First-principles data

| compound | symmetry | system | measured | theory | remark | result |
|---|---|---|---|---|---|---|
| DyCuPb | P63mc | - | - | DFT (r2SCAN) | - | electron phonon coupling lambda 0.08; three lowest branches share of lambda 20 %; superconducting temperature without 4f moments 0.00 K; superconducting temperature anisotropic without 4f moments 0.00 K; Sommerfeld coefficient with phonon enhancement 0.91 mJ/(K² mol of formula units); states of both spins at Fermi level 0.12 per eV per atom |
| monoclinic Cs2GeS4 | C2/m, #12 | - | - | r2SCAN+rVV10 and r2SCAN | - | hole Frohlich coupling 3.84; hole polaron binding 79 meV; mean longitudinal polar phonon 19 meV |
| trigonal LaScMoO6 | P312, #149 | hole-type charge carriers | - | r2SCAN + SOC | - | Seebeck coefficient at 300 K (doping 1e+18 per cm³) 714 μV/K; Seebeck coefficient at 300 K (doping 1e+19 per cm³) 516 μV/K; Seebeck coefficient at 300 K (doping 1e+20 per cm³) 319 μV/K; Seebeck coefficient at 300 K (doping 1e+21 per cm³) 131 μV/K |
| Y4C7 | P21/c | - | - | HSE06 + SOC | - | undoped conductivity over relaxation time (600 K) 6.9e-05 ×10¹⁸ per Ω m s; undoped conductivity over relaxation time (900 K) 0.0060 ×10¹⁸ per Ω m s |
| Er3CuGeS7 | P63 | - | - | DFT (r2SCAN) | - | rms displacement at 298 K (Er, c) 0.101 Å; rms displacement at 298 K (Er, perpendicular to c) 0.088 Å; rms displacement at 298 K (Cu, c) 0.147 Å; rms displacement at 298 K (Cu, perpendicular to c) 0.090 Å; rms displacement at 298 K (Ge, c) 0.074 Å; rms displacement at 298 K (Ge, perpendicular to c) 0.085 Å |
| trigonal La3Ga5SiO14 (lanthanum gallium silicate) | P3, #143 | - | La3Ga5SiO14 (P321): size of the birefringence 0.0112 (at 589.3 nm, optically positive, prism goniometry); La3Ga5SiO14 (langasite, P321): refractive index 1.921 (single crystal, at 589 nm, along c, 298 K) | hybrid DFT (HSE06) | - | electronic permittivity 3.53; refractive index 1.88; birefringence 0.010; reflectance below the gap 0.093; electronic polarisability 32.2 Å³ per formula unit |
| tetragonal Ca4Sb2S | I-42d, #122 | - | - | r2SCAN + SOC | - | undoped conductivity over relaxation time (a, 900 K) 0.0018 ×10¹⁸ per Ω m s; undoped conductivity over relaxation time (c, 900 K) 0.0021 ×10¹⁸ per Ω m s |
| tetragonal Ba2InO3F | P4/nmm, #129 | negative charge carriers (e⁻) | - | r2SCAN + SOC | - | Seebeck coefficient at 600 K (doping 1e+18 per cm³) -474 μV/K; Seebeck coefficient at 600 K (doping 1e+19 per cm³) -280 μV/K; Seebeck coefficient at 600 K (doping 1e+20 per cm³) -117 μV/K |
| orthorhombic Ca2CuAlO5 | Ima2, #46 | temp. 300 K | - | DFT (r2SCAN) | - | cubic forces at classical thermal displacements percent of harmonic 17; four phonon percent of heat carrying phonons scattering 7; tunnelling percent of conductivity 15 |
| cubic ordered Mg0.75Hg0.25Se | P-43m, #215 | - | - | r2SCAN+rVV10 | - | volume 27 Å³ per atom |
| rhombohedral LuHCl | R-3m, #166 | - | - | r2SCAN + SOC | The undoped crystal's own electrons and holes change the coefficient by 10 μV/K or more up to 10²⁰ per cm³ at 300 K, up to 10²⁰ at 600 K and up to 10²⁰ at 900 K, and the second set's often at heavier doping and lower temperature too. Those values, of which some even have their sign reversed, hang on the overlap, and on giving electrons and holes the same relaxation time. r2SCAN can close a real gap. HSE06 gives these bands no gap | undoped Seebeck coefficient (300 K) -23 μV/K; undoped Seebeck coefficient (600 K) -32 μV/K; undoped Seebeck coefficient (900 K) -35 μV/K |
| tetragonal Hf(P2S6)2 | I41/a, #88 | temp. 300 K | - | DFT (r2SCAN) | - | cubic forces at classical thermal displacements percent of harmonic 16; four phonon percent of heat carrying phonons scattering 30; tunnelling percent of conductivity 34 |